Calculated properties

Compound	Symmetry	experimental value	Functional	Average volume per atom [Å3/atom]
CaLaNiFeO₆	Pc, no. 7	-	r²SCAN	11.0
rock-salt EuS	-	volume = 26.58 Å³/atom (diffraction)	r²SCAN	25.3